Within hybrid DFT (HSE06), V3Zn (space group Pm-3n) (on the lattice of V3Au) is found to have a DOS within ~0.2 eV of EF of 0.368 states/eV per atom, a spin polarisation in the vicinity of the Fermi level of -7.41 % and a maximum local spin moment of 0.772 μB.
orthorhombic Li2AuZr (space group Pmm2) was studied in WC, where its DOS within ~0.2 eV of EF equals 0.632 states/eV per atom and its mean Fermi velocity ⟨vF⟩ equals 3.581 10⁵ m/s.
Within rSCAN, tetragonal Ru2VSi (space group P4/mmm) is found to have a DOS within ~0.2 eV of EF of 0.678 states/eV per atom and a mean Fermi velocity ⟨vF⟩ of 3.750 10⁵ m/s.
Within BLYP, tetragonal Nb4N5 (space group I4/m) (uniaxially strained by +1.5% along [100], zero transverse strain) is found to have a DOS within ~0.2 eV of EF of 0.241 states/eV per atom.
Within MS-PBEl, orthorhombic GaAgY2 (space group Amm2) is found to have a DOS within ~0.2 eV of EF of 0.804 states/eV per atom and a mean Fermi velocity ⟨vF⟩ of 3.112 10⁵ m/s.
Within AM05, tetragonal CuWTi (space group P4/nmm) (+3.6% equibiaxial strain in (110)) is found to have a DOS within ~0.2 eV of EF of 0.553 states/eV per atom, an E_strain of 35.46 meV atom⁻¹ and an average in-plane stress (tensile positive) of 10.51 GPa.
Sr2CaInC (space group P4/mmm) was studied in hybrid DFT (HSE06), where its DOS within ~0.2 eV of EF equals 1.078 states/eV per atom, its Hill-averaged shear modulus GH equals 16.57 GPa, its Young's modulus (Voigt–Reuss–Hill average) equals 42.71 GPa, its elastic stiffness c11 equals 65.13 GPa, its elastic stiffness c12 equals 13.20 GPa and its elastic stiffness c13 equals 17.95 GPa.
rhombohedral W5Nb2 (space group R-3m) was studied in AM05, where its DOS within ~0.2 eV of EF equals 0.387 states/eV per atom.
orthorhombic ZnSbTe (space group Pmn21) was studied in DFT (PBEsol), where its DOS within ~0.2 eV of EF equals 0.387 states/eV per atom, its Hill-averaged shear modulus GH equals 16.31 GPa, its Young's modulus (Voigt–Reuss–Hill average) equals 44.33 GPa, its orientationally averaged unscreened plasma frequency equals 4.407 eV, its product of resistivity and electron mean free path, averaged over directions equals 18.52 10⁻¹⁶ Ω m² and its Poisson's ratio (Hill) equals 0.359.
trigonal SnGeSi (space group P3m1) (+2% equibiaxial strain in (0001)) was studied in DFT (r2SCAN), where its DOS within ~0.2 eV of EF equals 0.037 states/eV per atom, its E_strain equals 9.159 meV atom⁻¹ and its average in-plane stress (tensile positive) equals 2.751 GPa.
Within SCAN, ScTiW4 (space group F-43m) is found to have a DOS within ~0.2 eV of EF of 0.694 states/eV per atom.
Within DFT (PBEsol), SnCd3STe3 (space group Pm) is found to have a DOS within ~0.2 eV of EF of 0.206 states/eV per atom.
tetragonal AgIr2Sc3 (space group P4/mmm) was studied in hybrid DFT (HSE06) (remark: doubtful), where its DOS within ~0.2 eV of EF equals 0.274 states/eV per atom.
Within MS-PBEl, Hf2Se (space group P63/mmc) is found to have a DOS within ~0.2 eV of EF of 0.367 states/eV per atom.
rhombohedral CrY2N (space group R-3m) (+3% equibiaxial strain in (0001)) was studied in PBEsol+SOC, where its DOS within ~0.2 eV of EF equals 0.973 states/eV per atom, its maximum local spin moment equals 3.786 μB and its largest single-atom μ_orb (magnitude) equals 0.024 μB.
cubic YLaMg4 (space group F-43m) (-3% equibiaxial strain in (110)) was studied in DFT (PBEsol), where its DOS within ~0.2 eV of EF equals 1.016 states/eV per atom, its E_strain equals 11.86 meV atom⁻¹ and its average in-plane stress (tensile positive) equals -2.515 GPa.
hexagonal FeGe (space group P6/mmm) (-1.5% biaxial strain in the (10-10) plane) was studied in DFT (PBEsol), where its DOS within ~0.2 eV of EF equals 0.827 states/eV per atom, its spin polarisation in the vicinity of the Fermi level equals -61.64 %, its maximum local spin moment equals 1.337 μB, its E_strain equals 5.493 meV atom⁻¹ and its average in-plane stress (tensile positive) equals -4.033 GPa. In experiments on unstrained FeGe (P6/mmm), the ordered moment is 1.7 μB (for Fe, roughly).
Ag2CuAsTe4 (space group I-4) (+2% biaxial strain in the (110) plane) was studied in r2SCAN+D3(BJ)-ATM+SOC, where its DOS within ~0.2 eV of EF equals 0.237 states/eV per atom.
Sc2IrGa (space group Fm-3m) was studied in LAK, where its DOS within ~0.2 eV of EF equals 0.410 states/eV per atom and its mean Fermi velocity ⟨vF⟩ equals 5.162 10⁵ m/s.
orthorhombic MoGeSi (space group Fdd2) was studied in DFT (r2SCAN), where its DOS within ~0.2 eV of EF equals 0.232 states/eV per atom, its orientationally averaged unscreened plasma frequency equals 1.887 eV and its product of resistivity and electron mean free path, averaged over directions equals 51.15 10⁻¹⁶ Ω m².
Within DFT (PBEsol), Ti2CuGe (space group P4/mmm) (-0.5% biaxial strain in the (001) plane) is found to have a DOS within ~0.2 eV of EF of 0.989 states/eV per atom, a mean Fermi velocity ⟨vF⟩ of 2.700 10⁵ m/s, an E_strain of 0.282 meV atom⁻¹ and an average in-plane stress (tensile positive) of -0.636 GPa.
Within DFT-LDA, Ti2GaN (space group R-3m) (+2.25% shear strain between [1-100] and [0001]) is found to have a DOS within ~0.2 eV of EF of 0.408 states/eV per atom, a mean Fermi velocity ⟨vF⟩ of 3.366 10⁵ m/s, an E_strain of 2.208 meV atom⁻¹ and a σ_shear of 2.577 GPa.
hexagonal In2As (space group P63/mmc) was studied in LDA (VWN) (remark: doubtful), where its DOS within ~0.2 eV of EF equals 0.362 states/eV per atom.
Cu3Au-type Ni3Pt (+1% equibiaxial strain in (110)) was studied in hybrid DFT (HSE06) (remark: doubtful: the cells may be in different spin or electronic states, so their differences needn't come from the stated change), where its DOS within ~0.2 eV of EF equals 0.338 states/eV per atom, its spin polarisation in the vicinity of the Fermi level equals -59.46 %, its maximum local spin moment equals 1.208 μB, its E_strain equals -64.38 meV atom⁻¹ and its average in-plane stress (tensile positive) equals 5.407 GPa.